formula & space group & system & experimental value & functional & remark & result \\
\hline
rhombohedral indium oxide & - & (0001) in-plane biaxial strain of +2% & - & PBEsol & - & avg. in-plane stress (+ = tension) 6.034 GPa \\
Cu$_{2}$ZnSnO$_{4}$ & P4mm & - & - & PBE+D3(BJ) & - & volume 13.6 A^3/atom \\
Ni$_{3}$SO$_{6}$ & R3 & ferromagnetic & - & HSE06 & - & highest spin moment of any atom 1.710 μ_B \\
LiTa2S4 & - & sheet & - & PBEsol & - & density of states within about 0.2 eV of the Fermi energy 0.350 states/eV per atom \\
NiAl & R-3m & +4.5% biaxial strain in the (0001) plane & unstrained NiAl (Pm-3m): volume 11.96 Å³/atom (diffraction) & PBEsol & - & volume 13.0 A^3/atom \\
ScInN$_{2}$ & R-3m & - & - & PBE & without LO-TO splitting & maximum zone-center phonon frequency (no LO-TO splitting) 564 cm⁻¹ \\
InGa3AlN5 & R3m & - & - & PET-OMat-S (machine-learned potential) & without LO-TO splitting & maximum zone-center phonon frequency (no LO-TO splitting) 772 cm⁻¹ \\
TaMn$_{2}$ & P6$_{3}$/mmc & - & - & PBEsol & doubtful & highest spin moment of any atom 0.209 μ_B \\
MgCu2 & Fd-3m & - & band gap 0 eV (metallic, no gap) & PBE+D3 & - & calculated E$_{g}$ 0.00 eV \\
BaSrRu$_{2}$O$_{6}$ & Fm-3m & - & - & MACE-MPA-0 (machine-learned potential) & without LO-TO splitting & maximum zone-center phonon frequency (no LO-TO splitting) 609 cm⁻¹ \\
CdZnSnO$_{4}$ & Pmma & - & - & PBEsol & - & distance from Sn to its farthest first-shell neighbor 2.149 Å \\
Al$_{4}$O$_{5}$ & Cmcm & - & - & PBE+D3(BJ) & - & calculated direct band gap 1.204 eV \\